Calculated properties

Task: estimate the DFT-HSE06 result for Hg$_4$Mg$_3$Se$_2$Te$_5$ (R3m, rhombohedral) (+1.6% uniaxial strain along [0001]).
Answer: a-axis lattice constant 4.505 Å, lattice parameter c 78.31 Å, density ρ 6.049 g/cm³, mean NN distance 2.744 Å, shortest Te–neighbor distance in the first coordination shell 2.781 Å and maximum first-shell bond length around tellurium 2.855 Å

Q: What does HSE06+D3 give for C28H32CdO9 (C2)?
A: The a-axis lattice constant is 29.79 Å, the lattice parameter b is 5.670 Å, the lattice parameter c is 7.670 Å, the density ρ is 1.607 g/cm³, the mean NN distance is 1.146 Å and the β angle of the conventional unit cell is 94.64 degrees.
Experiment gives C28H32CdO9 (C2) a = 28.998, b = 5.76, c = 8.162 Å (295 K, X-ray diffraction, on the paper's own axes).

Q: What does DFT-r2SCAN give for AgScSe$_4$Sn$_2$ (P-1, triclinic) (P2/m order)?
A: The a-axis lattice constant is 4.077 Å, the lattice parameter b is 7.093 Å, the lattice parameter c is 7.192 Å, the density ρ is 5.973 g/cm³ and the mean NN distance is 2.831 Å.

Task: estimate the r2SCAN+rVV10 result for Cl$_6$Re (P-31m, trigonal) (+1% biaxial strain in the (0001) plane).
Answer: a-axis lattice constant 5.980 Å, lattice parameter c 5.422 Å, density ρ 3.945 g/cm³, mean NN distance 2.285 Å, shortest Re–neighbor distance in the first coordination shell 2.285 Å and maximum first-shell bond length around rhenium 2.285 Å

Task: estimate the DFT-r2SCAN result for Ag$_4$CdLa$_5$ (P4/mmm, tetragonal) (+2% biaxial strain in the (001) plane).
Answer: a-axis lattice constant 3.901 Å, lattice parameter c 18.83 Å, density ρ 7.174 g/cm³, mean NN distance 3.326 Å, shortest Ag–neighbor distance in the first coordination shell 3.310 Å and maximum first-shell bond length around silver 3.341 Å

Q: What does DFT-HSE06 give for α-C$_3$Mg$_2$ (+2% biaxial strain in the (001) plane)?
A: The a-axis lattice constant is 5.371 Å, the lattice parameter b is 6.523 Å, the lattice parameter c is 3.663 Å, the density ρ is 2.190 g/cm³, the mean NN distance is 1.683 Å and the shortest Mg–neighbor distance in the first coordination shell is 2.221 Å.
In experiments on C3Mg2 (Pnnm), a = 5.279 Å (powder X-ray diffraction, on the paper's own axes). In experiments on unstrained C3Mg2 (Pnnm), the density is 2.204 g/cm³ (X-ray).

Task: estimate the DFT-PBEsol result for CoIr$_2$Zr$_4$ (R-3m, rhombohedral).
Answer: a-axis lattice constant 4.535 Å, lattice parameter c 22.09 Å, density ρ 10.23 g/cm³, mean NN distance 2.763 Å, shortest Ir–neighbor distance in the first coordination shell 2.752 Å and maximum first-shell bond length around iridium 2.796 Å

Q: What does DFT-PBEsol give for Co$_2$FeMn$_3$Ni$_6$ (Pmm2, orthorhombic) (+1% biaxial strain in the (001) plane)?
A: The a-axis lattice constant is 3.580 Å, the lattice parameter b is 4.952 Å, the lattice parameter c is 7.367 Å, the density ρ is 8.783 g/cm³, the mean NN distance is 2.424 Å and the shortest Co–neighbor distance in the first coordination shell is 2.373 Å.

Task: estimate the r2SCAN+D3(BJ) result for CuGaTe$_2$ (Pm, monoclinic).
Answer: a-axis lattice constant 4.149 Å, lattice parameter b 4.120 Å, lattice parameter c 6.082 Å, density ρ 6.208 g/cm³, mean NN distance 2.634 Å and β angle of the conventional unit cell 92.04 degrees
Measurements on CuGaTe2 (chalcopyrite, I-42d) find a density of 5.99 g/cm³.

Q: What does DFT-r2SCAN give for Al$_2$GaIn$_2$P$_5$ (I-4m2, tetragonal)?
A: The a-axis lattice constant is 3.982 Å, the lattice parameter c is 28.30 Å, the density ρ is 3.761 g/cm³ and the mean NN distance is 2.414 Å.

Task: estimate the DFT-r2SCAN result for Al5NAs2Sb2 (R3m).
Answer: a-axis lattice constant 3.994 Å, lattice parameter c 49.36 Å, density ρ 3.962 g/cm³ and mean NN distance 2.343 Å

Q: What does DFT-HSE06 give for chalcostibite CuS$_2$Sb?
A: The a-axis lattice constant is 6.058 Å, the lattice parameter b is 3.802 Å, the lattice parameter c is 14.56 Å, the density ρ is 4.940 g/cm³, the mean NN distance is 2.350 Å and the shortest S–neighbor distance in the first coordination shell is 2.317 Å.
In the lab, it shows a = 6.021, b = 3.802, c = 14.501 Å (orthorhombic chalcostibite, powder XRD, on the paper's own axes) and a density of 4.98 g/cm³ (orthorhombic).

Task: estimate the DFT-HSE06 result for BeHgGe2P4 (C2).
Answer: a-axis lattice constant 7.672 Å, lattice parameter b 10.72 Å, lattice parameter c 5.426 Å, density ρ 5.037 g/cm³ and mean NN distance 2.277 Å

Task: estimate the r2SCAN+D3(BJ) result for C$_2$F$_6$S$_2$Se$_6$Zn (R-3, rhombohedral) (at 8 GPa).
Answer: a-axis lattice constant 5.879 Å, lattice parameter c 26.37 Å, density ρ 4.678 g/cm³, mean NN distance 1.872 Å, shortest S–neighbor distance in the first coordination shell 1.810 Å and maximum first-shell bond length around sulfur 1.810 Å

Q: What does DFT-HSE06 give for Ba$_2$O$_6$SrW (C2/m, monoclinic) (+1.5% biaxial strain in the (010) plane)?
A: The a-axis lattice constant is 10.58 Å, the lattice parameter b is 5.960 Å, the lattice parameter c is 6.222 Å, the density ρ is 6.623 g/cm³, the mean NN distance is 2.141 Å and the shortest O–neighbor distance in the first coordination shell is 1.928 Å.

Q: What does DFT-HSE06 give for Cd$_2$HgS$_2$Te (Cm, monoclinic)?
A: The a-axis lattice constant is 14.36 Å, the lattice parameter b is 4.330 Å, the lattice parameter c is 6.103 Å, the density ρ is 5.962 g/cm³, the mean NN distance is 2.601 Å and the β angle of the conventional unit cell is 115.0 degrees.

Q: What does r2SCAN+D3(BJ) give for Mo$_3$SSe$_7$Ti (Cm, monoclinic) (at 1 GPa)?
A: The a-axis lattice constant is 25.79 Å, the lattice parameter b is 3.306 Å, the lattice parameter c is 5.764 Å, the density ρ is 6.382 g/cm³, the mean NN distance is 2.490 Å and the shortest Se–neighbor distance in the first coordination shell is 2.520 Å.

Task: estimate the DFT-r2SCAN result for Ruddlesden–Popper O$_7$Sr$_3$V$_2$.
Answer: a-axis lattice constant 3.851 Å, lattice parameter c 20.15 Å, density ρ 5.300 g/cm³, mean NN distance 2.090 Å, shortest Sr–neighbor distance in the first coordination shell 2.502 Å and maximum first-shell bond length around strontium 2.728 Å
Experiment gives it a = 3.839, c = 20.25 Å (tetragonal, polycrystal, powder X-ray diffraction).

Task: estimate the DFT-PBEsol result for CaO$_2$Zn (Pmmn, orthorhombic) (+2.4% biaxial strain in the (001) plane).
Answer: a-axis lattice constant 3.249 Å, lattice parameter b 4.762 Å, lattice parameter c 6.190 Å, density ρ 4.767 g/cm³, mean NN distance 2.183 Å and shortest Zn–neighbor distance in the first coordination shell 2.115 Å

Task: estimate the DFT-r2SCAN result for Cu$_{14}$MnSn (P4/mmm, tetragonal).
Answer: a-axis lattice constant 5.225 Å, lattice parameter c 7.220 Å, density ρ 8.957 g/cm³ and mean NN distance 2.531 Å

Q: What does DFT-r2SCAN give for Ge$_2$Pb$_2$SSe$_3$ (I4/mmm, tetragonal) (at 4 GPa)?
A: The a-axis lattice constant is 5.758 Å, the lattice parameter c is 11.57 Å, the density ρ is 7.171 g/cm³, the mean NN distance is 2.856 Å and the average distance from the Pb site to its 6 nearest neighbors is 2.884 Å.

Q: What does DFT-r2SCAN give for Au$_3$BaGe (I4mm, tetragonal)?
A: The a-axis lattice constant is 4.808 Å, the lattice parameter c is 10.14 Å, the density ρ is 11.34 g/cm³ and the mean NN distance is 2.736 Å.

Q: What does DFT-r2SCAN give for Hf$_4$MnRh$_3$ (P4/mmm, tetragonal)?
A: The a-axis lattice constant is 3.254 Å, the lattice parameter c is 12.68 Å, the density ρ is 13.33 g/cm³, the mean NN distance is 2.769 Å, the shortest Hf–neighbor distance in the first coordination shell is 2.749 Å and the maximum first-shell bond length around hafnium is 3.254 Å.

Task: estimate the DFT-PBEsol result for KTe3 (C2/m).
Answer: a-axis lattice constant 16.12 Å, lattice parameter b 5.816 Å, lattice parameter c 6.725 Å, density ρ 4.459 g/cm³, mean NN distance 3.006 Å and β angle of the conventional unit cell 94.38 degrees